First-principles data

## BaAgInF6 in P312
HSE results
optical dielectric constant: 2.14
real part of the refractive index: 1.46
birefringence: 0.030
sub-bandgap reflectance: 0.036
electronic polarizability: 11.0 Å³ per formula unit

## Ga2SiSe in I-42d
r²SCAN results
optical dielectric constant: 11.1
lattice contribution to the permittivity ε_latt: 3.20
real part of the refractive index: 3.32
birefringence: 0.065
sub-bandgap reflectance: 0.289
electronic polarizability: 17.0 Å³ per formula unit

## PuCl3 in P63/m
HSE results
optical dielectric constant: 3.75
real part of the refractive index: 1.94
birefringence: 0.097
sub-bandgap reflectance: 0.102
electronic polarizability: 11.6 Å³ per formula unit

## La3AlVS7 in P63
HSE results
optical dielectric constant: 6.02
real part of the refractive index: 2.45
birefringence: 0.009
sub-bandgap reflectance: 0.177
electronic polarizability: 41.2 Å³ per formula unit

## K3LiIrO4 in C2/c
r2SCAN and HSE06 results
optical dielectric constant: 3.24
lattice contribution to the permittivity ε_latt: 6.06
real part of the refractive index: 1.80
birefringence: 0.175
sub-bandgap reflectance: 0.082
electronic polarizability: 15.0 Å³ per formula unit

## beta-Li2SO4
r²SCAN results
optical dielectric constant: 2.19
lattice contribution to the permittivity ε_latt: 2.22
real part of the refractive index: 1.48
birefringence: 0.008
sub-bandgap reflectance: 0.038
electronic polarizability: 5.54 Å³ per formula unit
measured: refractive index = 1.465 (at 589 nm, sodium D line), size of the birefringence = 0.01 (at 589 nm)

## AsTeSe in C2/m
r2SCAN and r2SCAN+rVV10 results
remark: has imaginary modes
optical dielectric constant: 20.8
real part of the refractive index: 4.56
birefringence: 2.495
sub-bandgap reflectance: 0.410
electronic polarizability: 17.6 Å³ per formula unit
ωLO,max: 279 cm^-1

## Ga4Sb3As in P-43m
HSE results
optical dielectric constant: 13.3
real part of the refractive index: 3.65
birefringence: 0.000
sub-bandgap reflectance: 0.325
electronic polarizability: 41.3 Å³ per formula unit
measured: GaAs0.25Sb0.75 (alloy): electronic permittivity = 12.1 (film, 77 K, spectral thermal emittance)